First-principles data

We ran r²SCANh on lead germanate (P3, #143) and found that its volume is 17.2 A^3/atom. In the lab, it shows a volume of 16.95 Å³/atom (298 K, diffraction).